DFT results

With HSE06 hybrid DFT, we obtain for Ba3GeO5 [P-43m] a calculated band-gap energy of 3.86 eV.

Calculations on triclinic C38H34Br2P2Pd [P-1] with HSE06 hybrid DFT yield a calculated band-gap energy of 3.40 eV.

Calculations on triclinic C14H10BrMnN2O3S [P-1] with HSE06 hybrid DFT yield a calculated band-gap energy of 3.14 eV.

With r2SCAN meta-GGA, we obtain for Hf4NiAs [I422] a calculated band-gap energy of 0.00 eV.

Calculations on CrNp2Cl8 [C2/m] with HSE06 hybrid DFT yield a calculated band-gap energy of 2.80 eV.

Calculations on rhombohedral FeH6KNa3 [R-3m] with HSE06 hybrid DFT yield a calculated band-gap energy of 2.70 eV.

With HSE06 hybrid DFT, we obtain for cubic AsPtRh [F-43m] a calculated band-gap energy of 0.00 eV.

Calculations on orthorhombic lead palladium oxide [Imma] with HSE06 hybrid DFT yield a calculated band-gap energy of 0.95 eV.

With r2SCAN meta-GGA, we obtain for tetragonal Al4Eu2Ge2Rh [I4/mmm] a calculated band-gap energy of 0.00 eV.

Calculations on triclinic C22H20Ag2F6N4O6S2 [P-1] with r2SCAN+rVV10 yield a calculated band-gap energy of 3.05 eV.

With HSE06 hybrid DFT, we obtain for orthorhombic CsHO5Si2 [Pnma] a calculated band-gap energy of 6.60 eV.

With HSE06 hybrid DFT, we obtain for tetragonal BaF12V4 [I4/mmm] a calculated band-gap energy of 0.00 eV.

With HSE06 hybrid DFT, we obtain for AuAlS2 [R-3m] a calculated band-gap energy of 2.48 eV.

Calculations on monoclinic Ac2S6Tl3Y [C2/m] with r2SCAN+rVV10 yield a calculated band-gap energy of 2.14 eV.

Calculations on triclinic AgLa4Ru2 [P1] with r2SCAN meta-GGA yield a calculated band-gap energy of 0.00 eV.

Calculations on monoclinic AcK3Te6U2 [C2/m] with r2SCAN+rVV10 yield a calculated band-gap energy of 0.43 eV.

Calculations on orthorhombic BaCu2S4Zr [I222] with r2SCAN meta-GGA yield a calculated band-gap energy of 1.44 eV.

With r2SCAN meta-GGA, we obtain for monoclinic Fe2SbSe3 [Pm] a calculated band-gap energy of 0.00 eV.

Calculations on tetragonal As4Pd3SnSr2 [P-4m2] with r2SCAN meta-GGA yield a calculated band-gap energy of 0.00 eV.

Calculations on tetragonal Au3Pd12Sb [P4/mmm] with HSE06 hybrid DFT yield a calculated band-gap energy of 0.00 eV.

Calculations on rhombohedral Ba3Lu4O9 [R3] with GW (G0W0 from r2SCAN) yield a calculated band-gap energy of 5.47 eV. Experimentally, it has a band gap of 5.64 eV (powder, diffuse reflectance).

With HSE06 hybrid DFT, we obtain for tetragonal Fr2INa [P4/mmm] a calculated band-gap energy of 0.00 eV.

With HSE06 hybrid DFT, we obtain for LiBC4N4 [P-43m] a calculated band-gap energy of 8.03 eV.

With r2SCAN meta-GGA, we obtain for Hf6O [P-31m] a calculated band-gap energy of 0.00 eV.

With r2SCAN meta-GGA, we obtain for hexagonal Eu2Pt7 [P63/mmc] a calculated band-gap energy of 0.00 eV.

Calculations on C17H14N2O2 [P-1] with HSE06 hybrid DFT yield a calculated band-gap energy of 3.46 eV.

With r2SCAN meta-GGA, we obtain for tetragonal CaFeIrSi2 [I-4m2] a calculated band-gap energy of 0.00 eV.

Calculations on BaZn3Sb3 [R-3] with r2SCAN+rVV10 yield a calculated band-gap energy of 0.00 eV.

Calculations on monoclinic O5SeW [Cc] with HSE06 hybrid DFT yield a calculated band-gap energy of 3.68 eV.

With r2SCAN+U, we obtain for tetragonal Cl2FRbV [P4/mmm] a calculated band-gap energy of 2.69 eV.

Calculations on KMnO4 [Pnma] with HSE06 hybrid DFT yield a calculated band-gap energy of 3.32 eV.

Calculations on triclinic CrH2Li2O10P2V [P-1] with HSE06 hybrid DFT yield a calculated band-gap energy of 3.34 eV.